Calculated properties

Crystal; Space group; Case; experimental value; Functional; Remark; Theoretical bandgap [eV]
CuSnAs; P63mc; -; -; HSEsol; -; 0.0
HfRuVN3; Imm2; -; -; r2SCAN meta-GGA; -; 0.0
Ti4MoWAl6; C2/m; -; -; optB88-vdW; -; 0.0
CsCl2; C2/m; using the CsBr2 cell parameters; -; evGW0@r2SCAN; -; 6.0
CsAgSnCl6; P312; +2.25% shear strain between [11-20] and [1-100]; -; r2SCAN0; -; 4.4
BeZn2CdTe4; P-42m; -; -; HSE06 hybrid DFT; -; 2.3
K2PbGeBr6; R3; at 3 GPa; -; MS-B86bl; -; 1.7
Cs2VMnF6; Fm-3m; -; -; DFT (PBEsol); -; 1.1
RbBaAs; P63/mmc; on the lattice of KBaAs; -; GW (G₀W₀@HSE06); -; 1.5
perovskite potassium metatantalate; -; +1.8% shear, axes [001] and [110]; unstrained KTaO3 (perovskite, Pm-3m): band gap 3.5 eV; BLYP; doubtful: the cells may differ in a second way, such as a distortion that only some of them made, so their differences needn't come from the stated change; 2.0
Sc2Se2Te; Immm; using the Y2Se2Te cell parameters; -; DFT (PBEsol); -; 1.2
GeSi; Iba2; -; Si0.5Ge0.5 (alloy, amorphous): optical gap 1.45 eV (film, hydrogenated a-Si,Ge:H, about 50 at.% Ge, glow discharge, Tauc plot); HSE06 hybrid DFT; -; 0.0
AgCu2AlS4; I-42m; -; -; HSE12s; -; 0.0
Cu4S3O; I-42m; at 2.5 GPa; -; PBEsol+D3; -; 0.0
YAgSSe; R-3m; -; -; rMS-RPBEl; -; 1.7
Pt2Ge2TeS; P2_1; -; -; PBEsol0; -; 1.3
WSSe; P-3m1; -2.4% equibiaxial strain in (0001); WSSe (P3m1): optical gap 1.89 eV (film, 1 layer, 4 K, reflectance contrast and photoluminescence); HSE06+D3(BJ); -; 1.5
MgYNi2P2; P-3m1; -; -; HSEsol; -; 0.0
GeSc2Te4; R-3m; +1% biaxial strain in the (0001) plane; -; r2SCAN+rVV10; -; 0.9
HgMg3Te4; Amm2; +2% uniaxial deformation along [001]; -; CAM-B3LYP; -; 4.3
Zn2InNO2; Cmc21; on the lattice of Zn2GaNO2; -; sX-LDA; -; 1.8
Ba3GeS2O3; R3m; -; -; mBEEF; -; 3.8
Pt2S2SeTe; P3m1; -; -; TM; -; 0.0
Zn2SnGe2O8; C2/m; -; -; r2SCAN meta-GGA; -; 2.5
GaAlBAs3; P3m1; -1.5% biaxial strain in the (0001) plane; -; HSE06 hybrid DFT; -; 1.2
Mg2Ge4Te2SSe3; Cm; -; -; r2SCANh+SOC; -; 0.8
AsOF; R-3m; -; -; HSE06 hybrid DFT; doubtful: two programs disagree under PBEsol; 4.6
HgZn2CdSSe3; Cm; +1.5% (001) biaxial strain, out-of-plane dimension fixed; -; r2SCANh; -; 1.3
CaPdIn5; P4/mmm; -; -; r2SCAN meta-GGA; -; 0.0
Cs2MgTiTe4; I-42m; -; -; rMS-RPBEl; -; 1.6
ScPtAg2; P4/mmm; at 10 GPa; -; r2SCAN meta-GGA; -; 0.0
Mg3Pd4Al2; P-3m1; -; -; r2SCAN+SOC; -; 0.0